Simulation summary

Rb2Na2BaF7 (space group C2/m, No. 12) by r2SCAN -> absolute energy difference between the majority- and minority-spin VBMs 0.02 eV
CsCl4 (space group P21/c) by r2SCAN + spin-orbit coupling -> magnitude of the valence-band spin splitting 0.00 meV, k-linear spin-splitting coefficient of the valence band 0.00 eV Å, conduction-band spin splitting 0.00 meV, conduction-band spin-splitting coefficient α 0.00 eV Å
HfNb3V8 (space group P3m1, No. 156) by r2SCAN -> intensity reflection coefficient at 450 nm 61 %, intensity reflection coefficient at 550 nm 64 %, intensity reflection coefficient at 633 nm 63 %, intensity reflection coefficient at 650 nm 63 %
YTeAt (space group Pmmn, No. 59) by HSE06 -> computed smallest direct gap 2.04 eV, computed Eg (with SOC) 1.39 eV, computed min. direct gap (incl. SOC) 1.46 eV
CaIn2O4 (space group Fd-3m) by r2SCAN -> 5s-projected electron count per In site in the occupied bands 0.6, band center ε_5s − E_VBM of occupied In states -4.12 eV, 5p-projected electron count per In site in the occupied bands 0.7, band center ε_5p − E_VBM of occupied In states -2.41 eV, 2p-projected electron count per O site in the occupied bands 5.1, band center ε_2p − E_VBM of occupied O states -1.51 eV
BaPbF6 (space group R-3m, No. 166) by r2SCAN shifted to the HSE06 gap -> photon energy at which the direct absorption coefficient reaches 1 μm⁻¹ 5.79 eV, computed E_onset − Eg 0.47 eV, photon energy at which the direct absorption coefficient reaches 10 μm⁻¹ 6.22 eV, optical absorption coefficient for vertical transitions at a wavelength of 589 nm 0.00 per μm, maximum theoretical PV efficiency for a 0.5-micrometer-thick absorber (direct absorption only) 0.0 %
C14H11LiO4 (space group P-1, No. 2) by r2SCAN+rVV10 -> atomic volume 9.6 Å3/atom
BaLa2ZnO5 (space group I4/mcm, No. 140) by r2SCAN -> mean net atomic charge of Ba from Bader analysis 1.56 e, mean net atomic charge of La from Bader analysis 2.07 e, mean net atomic charge of Zn from Bader analysis 1.20 e, mean net atomic charge of O from Bader analysis -1.38 e
Gd-211 (BaGd2CuO5) by r2SCAN -> effective mass of electrons along the crystallographic b axis 6.0 mₑ, conduction-band effective mass along a 14 mₑ
AgAuBi (space group P4/nmm, No. 129) by r2SCAN -> width of the hyperbolic frequency range 0.00 eV, mean imaginary part of the interband dielectric function from 800 to 2500 nm 54
Ca2TeO5 (space group P21/c, No. 14) by r2SCAN -> energy above hull (E_hull) 2 meV per atom, E_coh 4.96 eV per atom, crystal density 4.55 g/cm³, formation enthalpy with spin-orbit coupling -2.368 eV per atom
HfMoP (space group P-62m, No. 189) by r2SCAN -> imaginary part of the interband dielectric function at 3 eV 21, imaginary part of the interband dielectric function at 5 eV 11
Cs2Pr2ZrSe6 (space group C2/m, No. 12) by r2SCAN+rVV10 -> principal component of the electric field gradient at the cesium site -10.6 ×10²¹ V/m², EFG asymmetry parameter η at the Cs site 0.21, magnitude of CQ(Cs) 0.876 MHz, max. NQR freq. (Cs) 0.187 MHz, principal component of the electric field gradient at the zirconium site -0.88 ×10²¹ V/m², EFG asymmetry parameter η at the Zr site 0.88
Pd4Ag3Au4 (space group Immm, No. 71) by r2SCAN -> 4d-projected electron count per Pd site in the occupied bands 9.4, EF-referenced center of mass of the occupied Pd 4d partial DOS -2.07 eV, 4d-projected electron count per Ag site in the occupied bands 9.9, EF-referenced center of mass of the occupied Ag 4d partial DOS -4.39 eV, 5d-projected electron count per Au site in the occupied bands 9.8, EF-referenced center of mass of the occupied Au 5d partial DOS -4.06 eV
Co2CuAl3 (space group P4/mmm, No. 123) by r2SCAN -> imaginary part of the interband dielectric function at 3 eV 13, imaginary part of the interband dielectric function at 5 eV 10
SrPtSnGe2 (space group I4mm) by r2SCAN -> N(EF) 0.34 per eV per atom
C5H5N3O (space group P21/c, No. 14) by r2SCAN+rVV10 -> 2p-projected electron count per C site in the occupied bands 2.5, band center ε_2p − E_VBM of occupied C states -5.31 eV, 1s-projected electron count per H site in the occupied bands 0.6, band center ε_1s − E_VBM of occupied H states -6.40 eV, 2p-projected electron count per O site in the occupied bands 4.7, band center ε_2p − E_VBM of occupied O states -2.62 eV
dolomite-type BaSn(BO3)2 by r2SCAN -> in-plane (ab) hole effective mass 4.6 mₑ, c-axis hole mass mh,c 9.3 mₑ
Sc3Sn (space group I4/mmm, No. 139) by r2SCAN -> ε′(633 nm) 2.7, imaginary part of the relative permittivity at 633 nm 19
ZrTaGe2Sb2 (space group P4mm, No. 99) by r2SCAN -> shortest Ge–Ge bond length 2.67 Å, distance between the nearest tantalum and germanium atoms 2.76 Å, distance between the nearest zirconium and germanium atoms 2.87 Å, distance between the nearest tantalum and antimony atoms 2.91 Å, distance between the nearest zirconium and antimony atoms 2.94 Å
CoPtF6 (space group P-31c, No. 163) by r2SCAN+U -> slope of Eg versus pressure 7.8 meV/GPa, computed bandgap volume deformation potential αV -0.47 eV, computed logarithmic volume derivative of the minimum direct bandgap 0.06 eV, logarithmic derivative of the magnetic moment with respect to volume -0.03, hydrostatic bulk modulus 59.8 GPa
BiS2 (space group C2/m, No. 12) by GW (G₀W₀@r2SCAN) -> computed energy gap 1.88 eV [lab value: BiS2 (monoclinic high-pressure phase, C2/m): band gap 1.1 eV (powder, UV-Vis-NIR spectroscopy)]
LaMgCuIn (space group F-43m, No. 216) by r2SCAN -> 5d-projected electron count per La site in the occupied bands 2.8, EF-referenced center of mass of the occupied La 5d partial DOS -2.16 eV, 4f-projected electron count per La site in the occupied bands 0.1, EF-referenced center of mass of the occupied La 4f partial DOS -1.40 eV, 3d-projected electron count per Cu site in the occupied bands 9.8, EF-referenced center of mass of the occupied Cu 3d partial DOS -2.70 eV
La5CoAg (space group C2/c, No. 15) by r2SCAN -> formation energy -0.03 eV per atom
SrIn2Sn2 (space group I4/mmm, No. 139) by r2SCAN -> optical absorption per unit volume of a small spherical particle in water between 400 and 700 nm 11 μm²/μm³, optical absorption per unit volume of a small spherical particle in water between 700 and 1350 nm 4.9 μm²/μm³
Cu5PSe4Cl2 (space group Amm2, No. 38) by r2SCAN shifted to the HSE06 gap -> RI at 589 nm (along a) 3.52, RI at 589 nm (along b) 3.64, real part of the refractive index for E ∥ c at 589 nm 3.43
body-centered tetragonal Sn (space group I4/mmm, No. 139) by r2SCAN -> λ_dip (reflectance) 490 nm, R_min at the reflectivity dip 83 %
La2IrPd3Sb4 (space group P-4m2, No. 115) by r2SCAN -> 4d-projected electron count per Pd site in the occupied bands 9.3, EF-referenced center of mass of the occupied Pd 4d partial DOS -3.67 eV, 5s-projected electron count per Sb site in the occupied bands 1.6, EF-referenced center of mass of the occupied Sb 5s partial DOS -10.02 eV, 5p-projected electron count per Sb site in the occupied bands 3.4, EF-referenced center of mass of the occupied Sb 5p partial DOS -3.82 eV
Ir (space group P42/mnm, No. 136) by r2SCAN -> mean atoms-in-molecules (AIM) basin volume for Ir 14.4 Å³
Sc3Au4Si2 (space group C2/m, No. 12) by r2SCAN -> mean atoms-in-molecules (AIM) basin volume for Sc 11.0 Å³, mean atoms-in-molecules (AIM) basin volume for Au 24.5 Å³, mean atoms-in-molecules (AIM) basin volume for Si 16.2 Å³
TlBiCuCl6 (space group C2) by HSE06 -> largest absolute integrated magnetization in any Cu atomic sphere 0.66 μ_B
CaLaRh4In2 (space group P-6m2, No. 187) by r2SCAN -> principal component of the electric field gradient at the calcium site -3.41 ×10²¹ V/m², EFG asymmetry parameter η at the Ca site 0.00, magnitude of CQ(Ca) 3.37 MHz, max. NQR freq. (Ca) 0.722 MHz, principal component of the electric field gradient at the lanthanum site -1.62 ×10²¹ V/m², EFG asymmetry parameter η at the La site 0.00